According to LDA, CdSn3S2Se2 in R-3m has an average volume per atom of 23.2 A^3/atom.

At the PET-OMat-S (machine-learned potential) level, Ruddlesden-Popper Sr3Fe2O6 (-2.4% biaxial strain in the (110) plane) shows a total energy per atom referenced to zero strain of 13.04 meV/atom and an average in-plane stress (tensile positive) of -6.290 GPa.

As measured, In0.5Ga0.5P (alloy, F-43m) has a band gap of 1.9 eV (298 K, direct, random alloy (disordered Ga/In)). According to LDA, CuAu-ordered In0.5Ga0.5P has a calculated minimum direct band gap of 0.848 eV.

According to PBE, In1 Na1 O1 in #123 has a crystal density of 4.851 g/cm3, a nearest-neighbor distance averaged over all atoms of 2.306 Å, a cell length a of 3.421 Å, a lattice parameter c of 4.498 Å and a mean Na-site bond distance (CN = 2) of 2.419 Å.

According to LDA, Fe2 Mn1 Ni8 Pt1 in #99 has a DOS near E_F (about ±0.4 eV) of 1.022 states/eV per atom, a spin polarisation near the Fermi level of -30.35 % and a largest on-site spin moment of 3.119 Bohr magnetons.

At the GFN1-xTB (tight binding) level, ordered Ga0.5Al0.5As in #8 shows an average volume per atom of 22.8 A^3/atom.

At the r2SCAN level, tungsten carbide in #186 (+2% biaxial strain in the (0001) plane, other dimensions held) shows a nearest-neighbor distance averaged over all atoms of 2.027 Å, a minimum distance from C to its nearest neighbors of 2.015 Å and a largest C–ligand distance in the first coordination shell of 2.082 Å.

According to RPBE, Ge1 Mo1 Si3 Ti1 in #5 (-0.75% biaxial strain in the (001) plane) has an average volume per atom of 14.5 A^3/atom.

At the PBE level, C3 N3 Ru2 Ta4 in #189 (-3% biaxial strain in the (10-10) plane) shows a DOS near E_F (about ±0.4 eV) of 0.520 states/eV per atom, a total energy per atom referenced to zero strain of 42.43 meV/atom and an average in-plane stress (tensile positive) of -22.12 GPa.

According to r2SCAN, NaCdVF6 in P-31c has a net magnetic moment μ of 0.22 μ_B/atom.

According to PBE+D3(BJ), Re1 Se4 W1 in #187 (at 1 GPa) has a net magnetic moment μ of 0.00 μ_B/atom.

At the PBEsol level, a sheet of Cu1 O2 Sn1 (-0.8% uniaxial strain along a shortest lattice vector) (remark: doubtful) shows a workfunction of 5.10 eV.

According to PBEsol, Al1 Ga1 O3 in #161 has an average volume per atom of 9.2 A^3/atom.

At the r2SCAN level, ordered Ta1.5Nb0.5O5 in #25 shows a largest Ta–ligand distance in the first coordination shell of 2.364 Å.

At the CHGNet 0.3.0 (machine-learned potential) level, ordered Na0.5Li0.5Cl0.5I0.5 in #160 shows an average volume per atom of 25.2 A^3/atom.

According to SevenNet-0 (machine-learned potential), Cr1 Hf3 N7 Nb3 in #8 has an average volume per atom of 11.2 A^3/atom.

At the PBEsol level, N1 Ta1 Ti1 in #157 shows a heat of formation of -1.30 eV per atom.

At the MACE-MPA-0 (machine-learned potential) level, Al4 Cu1 in #68 shows an average volume per atom of 17.0 A^3/atom.

In experiments on InTe (I4/mcm), the formation enthalpy is -71.2 kJ/mol, or -0.369 eV/atom (298.15 K, direct synthesis in a calorimetric bomb). At the PET-MAD-S 1.6 (machine-learned potential) level, B2 indium monotelluride shows a heat of formation of -0.12 eV per atom.

According to PBEsol, Hf1 O4 Sn1 in #30 (on the lattice of SnGeO4) has a softest optical mode frequency at q = 0 (negative if unstable) of -73.09 cm^-1, a mean electronic dielectric constant ε_∞ of 4.534 and an orientationally averaged refractive index in the long-wavelength limit of 2.129.

At the PBE level, CdZnSSe in P3m1 (-1% biaxial strain in the (0001) plane) shows a directionally averaged hole effective mass (harmonic mean) of 0.337 m_0.

At the rigid-ion Morse (force field) level, Ge1 Mg2 O6 Ti1 in #146 (+1.2% biaxial strain in the (0001) plane) shows an average volume per atom of 10.4 A^3/atom.

At the LDA level, Bi1 P1 Pb1 Sn1 in #160 shows an average volume per atom of 32.1 A^3/atom.

At the optB88-vdW level, a sheet of S1 Se1 Ti1 (remark: doubtful) shows a workfunction of 5.69 eV.

According to HSE06@PBE, α-potassium carbonate in #194 (-1.5% uniaxial strain along [0001]) has a calculated minimum direct band gap of 5.144 eV.

According to PBEsol, C5 Ge5 Si1 Sn1 in #6 (-1% uniaxial strain along [010]) has a largest C–ligand distance in the first coordination shell of 2.096 Å and an average strain perpendicular to the loading direction of 0.140 %.

According to PBE, B2 C6 Cs1 in #38 (-0.8% uniaxial strain along [010]) has a largest C–ligand distance in the first coordination shell of 1.538 Å and an average strain perpendicular to the loading direction of 0.140 %.

According to PBEsol, Ag3 Al2 Cu3 in #25 has a DOS near E_F (about ±0.2 eV) of 0.322 states/eV per atom.

At the PBE level, ordered Ge0.5Sn2.5N4 in #216 shows a calculated minimum direct band gap of 0.413 eV.

According to PBE, ordered Si1.5Sn0.5C in #156 (+2.4% biaxial strain in the (0001) plane) has a calculated electronic band gap of 0.00 eV.

According to PBE+U, K1 O6 Si2 Y1 in #121 (remark: doubtful) has a directionally averaged hole effective mass (harmonic mean) of 1.074 m_0.

At the PBEsol level, C1 K1 in #142 shows a calculated minimum direct band gap of 3.238 eV.